Calculated properties

At the HSE level, the VW2GeSi5(010) surface (space group Fmm2) (t_film = 6.8 Å) (remark: doubtful: it includes the strain energy of another functional's geometry) shows a surface energy of 2.63 J/m2. At the vdW-DF3-opt2 level, Nb substituting for Cu in Ba2CuO3 (space group Immm) (1 in 5) shows a density of states within about 0.4 eV of the Fermi level of 0.177 states/eV per atom. At the HSE level, a neutral Pd vacancy (next to 3 Au, 4 Pd and 5 Pt) in Pt3Pd4Au (space group C2/m) (32-atom cell, from the pure elements) (remark: doubtful: it includes the strain energy of another functional's geometry) shows a defect formation energy of 1.09 eV. According to BEEF-vdW, Sc2In2Al2GaN7 (space group Cm) (remark: doubtful) has a mean electron mass of 1.08 m_e. At the GGA-PBEsol level, the (101) surface of Ta5Rh4Pt (space group P4/mmm) (11.2 Å film) shows a surface energy of 2.90 J/m2. At the GGA-PBEsol level, a (100)-cut slab of YRh2Ga2 (around 8 Å in thickness, indices relative to the ordered structure's axes, outermost Ga exchanged for Al) shows a density of states within about 0.2 eV of the Fermi level of 0.500 states/eV per atom. According to GAM, the Ge3Te4(010) surface (space group C2/m) (t_film = 9.9 Å) (remark: doubtful: it includes the strain energy of another functional's geometry) has a surface energy of -0.14 J/m2. According to HSE, neutral tin on the silver site (Sn_{Ag}) (next to 4 Ag, 4 Au and 4 Sn) in Au3Ag4Sn2 (space group C2/m) (36-atom cell, chemical potentials of the pure elements) (remark: doubtful: it includes the strain energy of another functional's geometry) has a defect formation energy of 0.54 eV. At the r²SCAN level, a (100)-cut slab of Zr2PtSi2Ge (thickness: approx. 8 Å, indexing: ordered cell) shows a density of states within about 0.2 eV of the Fermi level of 0.507 states/eV per atom. At the GGA-PBEsol level, TaPd6Al (space group P4/mmm) shows a volume of 14.6 Å³/atom. At the HSE06+BSE level, Li3WO3F3 (space group R3) shows a binding energy of the lowest direct exciton of 2.944 eV, an energy of the lowest bright exciton of 4.217 eV and a refractive index at 589 nm with excitons of 1.804. According to AM05, the (11-20) surface of LiLuSTe (space group P3m1) (8.2 Å film) (remark: doubtful: it includes the strain energy of another functional's geometry) has a surface energy of 0.56 J/m2. At the HSE level, BaSrAl4O8 (space group Imm2) (remark: doubtful: it includes the strain energy of another functional's geometry) shows an energy of formation of -3.22 eV/atom. According to GGA-PBEsol, a neutral nickel interstitial (Ni_{i}) in ZrNiSi (space group Pnma) (24 atoms/cell) (remark: doubtful: the average over energy may be far from the value at the Fermi level itself, and can even change the other way) has a density of states within about 0.4 eV of the Fermi level of 0.522 states/eV per atom. According to HSE, a substitutional cadmium impurity at the mercury site (Cd_{Hg}) in ordered Hg0.25Zn0.75S (space group P-43m) (site fraction 1/4) has a computed widest gap near the Fermi level of 2.474 eV and a computed gap between filled and empty levels of 2.474 eV. According to r²SCAN, the (100) surface of Hg2ZnO3 (space group Cmc21) (15.8 Å film) has an electron affinity of 5.03 eV. At the r²SCAN level, the (110) surface of BaSr4Ca8 (space group C2/m) (5.2 Å film) shows a mean distance to the nearest neighbour of 3.819 Å, a distance between the film's outermost nuclei of 3.376 Å and a shortest distance between two atoms of 3.733 Å. At the HSEsol level, Cu2ZnCdGa2S6 (space group P1) shows a volume of 19.4 Å³/atom. At the HSE level, Pd4Cu5 (space group Immm) shows a density of states within about 0.2 eV of the Fermi level of 0.241 states/eV per atom. According to HSE, neutral scandium on the zirconium site (Sc_{Zr}) in Sc2ZrZn (space group P4/mmm) (32-atom cell, chemical potentials of the pure elements) (remark: doubtful: it includes the strain energy of another functional's geometry) has a defect formation energy of 0.06 eV. According to GGA-PBEsol, Sb substituting for Cu in CaCuPtO4 (space group Imma) (1 in 4) (remark: doubtful: the moment doesn't fit the electron count, so bands are partly filled on this k-mesh) has a reflectance at 589 nm of 21.53 %, a refractive index at 589 nm of 2.648, an extinction coefficient at 589 nm of 0.436, a refractive index at 193 nm of 1.985 and an extinction coefficient at 193 nm of 1.835. At the DFT-LDA level, PtNi4Cu4 (space group I4/mmm) shows a computed band gap of 0.00 eV. At the HSE03 level, a (110)-cut slab of radium telluride (RaTe) (~13 Å thick, outermost Ra replaced by Ba) shows a computed smallest direct gap of 1.785 eV. According to CAM-B3LYP, Mo substituting for Zn in Cu2ZnSnS4 (space group I-42m) (1 in 5) has a largest spin moment on one atom of 1.014 μB. Experiment gives undoped ZnGeN2 (Pna21) a band gap of 3.2 eV (powder, diffuse reflectance at room temperature). At the HSE level, a neutral missing nitrogen atom (v_{N}) in chalcopyrite zinc germanium nitride (32 atoms/cell) shows a computed widest gap near the Fermi level of 2.106 eV and a computed gap between filled and empty levels of 0.000 eV. According to SCAN+rVV10, ThSi2-type YSi2 (space group I41/amd) has a density of states within about 0.4 eV of the Fermi level of 0.432 states/eV per atom. In experiments on AlAs (F-43m), the ionisation energy is 6 eV. According to PBEsol+SOC, the zinc-blende aluminum arsenide(110) surface (t_film = 10.0 Å) has an ionization energy of 5.32 eV. At the rev-vdW-DF2 level, Ga substituting for Pt in A15 V3Pt (space group Pm-3n) (1 in 8) shows a density of states within about 0.4 eV of the Fermi level of 1.146 states/eV per atom. According to r2SCAN+D3(BJ)-ATM, a substitutional calcium impurity at the magnesium site (Ca_{Mg}) in magnesium metasilicate ilmenite (site fraction 1/8) has a substitution energy of 0.36 eV. At the HSE level, Ba2PbSc4O9 (space group R-3m) shows a computed band gap of 4.26 eV. At the MACE-MPA-0 (machine-learned potential) level, Mg2Zn4S5Te (space group Cm) shows an elastic Debye temperature of 287.8 K. According to r²SCAN, the Pb4CdS3Se2(100) surface (space group I4mm) (t_film = 6.3 Å) has a mean distance to the nearest neighbour of 2.681 Å, a distance between the film's outermost nuclei of 4.407 Å and a shortest distance between two atoms of 2.515 Å.